Calculated properties

At the r2SCAN level, cubic barium tin oxide [#221] shows a V/N of 14.1 Å³/atom. When it is measured, the volume is 13.87 Å³/atom (diffraction). According to r2SCAN, Zr2TeSe [#26] (periodic 1/1 multilayer) has a N(E) within ~0.4 eV of E_F of 0.392 states/eV per atom. According to PBEsol, Ti2Nb2MoCo3 [#123] (periodic 4/4 multilayer) has a ρ of 8.241 g/cm3, an average nearest-neighbor distance of 2.613 angstrom, a lattice constant a of 3.067 angstrom, a unit-cell parameter c of 23.75 angstrom, an average nearest-neighbor distance around Ti (CN = 14) of 2.780 angstrom and an average nearest-neighbor distance around Nb (CN = 14) of 2.825 angstrom. According to MGGAC, ZrTaCo [Fmmm] has a computed energy band gap of 0.00 eV. According to r2SCAN, cubic BaZrO3 [Pm-3m] (remark: doubtful) has a harmonic mean of the directional hole effective masses of 1.269 mₑ. According to PET-OMAD-S (machine-learned potential), Ba2CuZn4Ge3 [P-4m2] has a ΔH_f of -0.33 eV per atom. At the r2SCAN level, V2CSn MAX phase shows a lattice constant a of 3.116 angstrom, a unit-cell parameter c of 12.83 angstrom, a ρ of 7.157 g/cm3, an average nearest-neighbor distance of 2.251 angstrom and an average nearest-neighbor distance around Sn (CN = 12) of 2.994 angstrom. As measured, it has a = 2.979, c = 13.444 Å. According to rMS-RPBEl, Mn2Fe4SnSi [#123] (periodic 1/1 multilayer) has a net spin moment of 0.75 Bohr magnetons per atom. According to PBEsol+D3(BJ), Zn2SnGeAs4 [#7] (periodic 2/2 multilayer) (remark: doubtful: a label or description may not fit the structure that was computed) has a computed energy band gap of 0.00 eV. At the r2SCAN+SOC level, AgIn [#62] (remark: doubtful: it includes the strain energy of another functional's geometry) shows a ΔH_f of -0.03 eV per atom. According to PET-MAD-S 1.6 (machine-learned potential), PdPtIn3Ga [#28] (periodic 2/2 multilayer) has a ΔH_f of -0.51 eV per atom. According to r2SCAN, Ag2SnAsSe2S2 [P1] (2 + 2 superlattice) has a computed energy band gap of 0.00 eV. At the r2SCAN+rVV10 level, rhombohedral molybdenum diboride shows a N(E) within ~0.4 eV of E_F of 0.283 states/eV per atom. According to HSE06, Cu2CrSbTe4 [#166] (periodic 1/1 multilayer) has a largest atomic spin magnetic moment of 3.381 μB. According to PBEsol0, HfTiGe2O8 [#82] (periodic 1/1 multilayer) has a median optical transition energy E_med of 10.54 eV. According to PBEsol+D3, AgAlO2 [P63/mmc] has a V/N of 10.9 Å³/atom. Measurements on AgAlO2 (P63/mmc) find a volume of 11.09 Å³/atom (diffraction).